{"compound": "D019 lanthanum trialuminide", "lab value": "formation enthalpy = -176 kJ/mol (powder, direct calorimetry)", "method": "vdW-DF3-opt2", "ΔHf [eV atom⁻¹]": -0.47}
{"compound": "triclinic copper(II) tungstate", "space_group": "P1̄", "lab value": "formation enthalpy = -1105 kJ/mol (298 K)", "method": "GGA-PBE", "ΔHf [eV atom⁻¹]": -1.59}
{"compound": "Na2CdGe2Se6", "space_group": "Cc", "method": "OFR2", "ΔHf [eV atom⁻¹]": -0.63}
{"compound": "α-germanium monotelluride", "lab value": "formation enthalpy = -7.8 kcal/mol (298 K)", "method": "LAK", "ΔHf [eV atom⁻¹]": 0.03}
{"compound": "orthorhombic calcium dichloride", "space_group": "Pnnm", "lab value": "formation enthalpy = -190 kcal/mol", "method": "revTPSS", "ΔHf [eV atom⁻¹]": -2.48}
{"compound": "CuCd(SeO₃)₂", "space_group": "P2₁/c", "method": "PBE0", "ΔHf [eV atom⁻¹]": -0.90}
{"compound": "orthorhombic perovskite NaOsO₃", "method": "rev-vdW-DF2", "ΔHf [eV atom⁻¹]": -1.39}
{"compound": "PtPb", "space_group": "P63/mmc", "lab value": "formation enthalpy = -69.39 kJ/mol (high-temperature direct synthesis calorimetry)", "method": "r2SCAN+rVV10", "ΔHf [eV atom⁻¹]": -0.28}
{"compound": "cubic strontium dichloride", "lab value": "formation enthalpy = -828.9 kJ/mol, or -2.864 eV/atom (cubic, 298 K)", "method": "optB86b-vdW", "ΔHf [eV atom⁻¹]": -2.75}
{"compound": "TiAu₂", "space_group": "I4/mmm", "method": "vdW-DF3-opt2", "ΔHf [eV atom⁻¹]": -0.47}
{"compound": "ferberite (iron(II) tungstate)", "space_group": "P2/c", "lab value": "formation enthalpy = -1184 kJ/mol (298 K)", "method": "r2SCAN+D3", "remark": "D3 may have made this false", "ΔHf [eV atom⁻¹]": -2.07}
{"compound": "indium trichloride", "space_group": "C2/m", "lab value": "formation enthalpy = -128.5 kcal/mol, or -1.393 eV/atom (298 K)", "method": "SCAN", "ΔHf [eV atom⁻¹]": -1.38}